double perovskite Ca₂O₆SiTi by r2SCAN+rVV10 -> formation energy per atom -3.4 eV/atom
KrS₄W₂ (P6̄m2) by r2SCAN+rVV10 -> formation energy per atom -0.8 eV/atom
F₄K₃Tl (Pm3̄m) by DFT (r2SCAN) -> formation energy per atom -2.6 eV/atom
thallium hafnium chloride (R3̄) by r2SCAN+rVV10 -> formation energy per atom -1.8 eV/atom
BiBrCl2 (Pnma) by r2SCAN+rVV10 -> formation energy per atom -1.1 eV/atom
ILa₂Ni₂ (P1̄) by DFT (r2SCAN) -> formation energy per atom -0.8 eV/atom
chalcopyrite silver gallium telluride by DFT (r2SCAN) -> formation energy per atom -0.3 eV/atom [experiment: formation enthalpy = -140.2 kJ/mol]
Br₃Cl₂Cs₂H (R3̄m) by DFT (r2SCAN) -> formation energy per atom -1.2 eV/atom
La₂Pd₂Yb (Cmmm) by DFT (r2SCAN) -> formation energy per atom -0.7 eV/atom
H₄InKO₄ (C2) by DFT (r2SCAN) -> formation energy per atom -1.4 eV/atom
bismuth sulfide iodide (C2/m) by r2SCAN+D3 -> formation energy per atom -0.5 eV/atom [experiment: BiSI (Pnma): formation enthalpy = -116.3 kJ/mol, or -0.4018 eV/atom (powder, 298 K, decomposition pressure measurements)]
ordered Sc₀.₅Al₀.₅N (R3m) by r2SCAN+rVV10 -> formation energy per atom -1.6 eV/atom